{"formula": "Cd₅OS₄", "sg": "I4̄m2, tetragonal", "xc": "HSE06 with spin–orbit coupling", "undoped Seebeck coefficient with scattering by density of states (900 K) [μV/K]": -941}
{"formula": "Sr₃Ta₆Si₄O₂₆", "sg": "P6̄2m, hexagonal", "case": "tantalum on the silicon site, in the growth regime where the defect forms most readily", "xc": "r²SCAN with HSE06 band edges", "remark": "further charges may be stable", "formation energy with Fermi level in mid gap [eV]": -0.05}
{"formula": "K₂La(NO₃)₅·2H₂O", "sg": "Fdd2, orthorhombic", "xc": "r2SCAN meta-GGA", "rms displacement along one axis at 0 K (K) [Å]": 0.068, "rms displacement along one axis at 0 K (La) [Å]": 0.039, "rms displacement along one axis at 0 K (N) [Å]": 0.062, "rms displacement along one axis at 0 K (H) [Å]": 0.147, "rms displacement along one axis at 0 K (O) [Å]": 0.077}
{"formula": "Ni₂Cu₆Au", "sg": "R3̄m, rhombohedral", "xc": "r2SCAN meta-GGA", "field gradient Vzz (Au) [×10²¹ V/m²]": -7.66, "field gradient's asymmetry (Au)": 0.00, "quadrupole coupling size (Au) [MHz]": 101, "highest NQR line (Au) [MHz]": 50.7}
{"formula": "a-Fe₈₉Ta₁₁", "xc": "r2SCAN meta-GGA", "remark": "a learned potential made the glass", "Young's modulus [GPa]": 132.129}
{"formula": "talc-1A (Mg₃Si₄O₁₀(OH)₂)", "case": "at a temperature of 300 K", "xc": "r²SCAN+rVV10", "median lifetime (heat carriers along the best direction) [ps]": 5.0}
{"formula": "Cr₂RhIr", "sg": "I4/mmm, tetragonal", "xc": "r2SCAN meta-GGA", "energy above hull [meV/atom]": 8}
{"formula": "Sc₃Ir₂Ga₉", "sg": "Immm, orthorhombic", "case": "Ir-193 Moessbauer spectrometry", "xc": "r2SCAN meta-GGA", "quadrupole splitting (Ir) [mm/s]": -1.55, "field gradient Vzz (Ir) [×10²¹ V/m²]": -9.10, "field gradient's asymmetry (Ir)": 0.80}
{"formula": "KCu3S2", "sg": "C2/m", "case": "on the r2SCAN structure", "xc": "G0W0@PBE", "theoretical band gap [eV]": 1.37, "experiment": "band gap 1.46 eV (powder, UV-vis absorption)"}
{"formula": "Y₈AuSb₃Te₄", "sg": "R3̄m, rhombohedral", "case": "Au-197 Moessbauer spectrometry", "xc": "r²SCAN+rVV10", "quadrupole splitting (Au) [mm/s]": -1.47, "field gradient Vzz (Au) [×10²¹ V/m²]": -13.9, "field gradient's asymmetry (Au)": 0.00}
{"formula": "β-ZrI₂", "xc": "HSE06 with spin–orbit coupling", "undoped Seebeck coefficient (a, 300 K) [μV/K]": -687, "undoped Seebeck coefficient (b, 300 K) [μV/K]": 549}
{"formula": "Y₂Co₁₅Al₂", "sg": "R3̄m, rhombohedral", "xc": "r²SCAN with spin–orbit coupling", "orbital moments (spins along c, Y) [μB]": -0.015, "orbital moments (spins along a, Y) [μB]": -0.017, "orbital moments (spins along a, Al) [μB]": -0.003}
{"formula": "TlMnZrF7", "sg": "Cmcm", "xc": "r²SCAN with spin–orbit coupling", "magnetic anisotropy constant [MJ/m³]": 0.018, "magnetic anisotropy energy [meV per magnetic atom]": 0.017}
{"formula": "Th3Au2Si4", "sg": "C2/m", "xc": "r2SCAN meta-GGA", "field gradient Vzz (Au) [×10²¹ V/m²]": 7.43, "field gradient's asymmetry (Au)": 0.69, "quadrupole coupling size (Au) [MHz]": 98.2, "highest NQR line (Au) [MHz]": 52.9}
{"formula": "ordered Sr₀.₅Ca₀.₅N₂", "sg": "C2, monoclinic", "xc": "r2SCAN meta-GGA", "vibrational entropy (50 K) [J/(mol K)]": 3.6}
{"formula": "CuMgInTe₃", "sg": "Cm, monoclinic", "xc": "r²SCAN+rVV10", "rms displacement along one axis at 0 K (Cu) [Å]": 0.055, "rms displacement along one axis at 0 K (Mg) [Å]": 0.063, "rms displacement along one axis at 0 K (In) [Å]": 0.044, "rms displacement along one axis at 0 K (Te) [Å]": 0.042}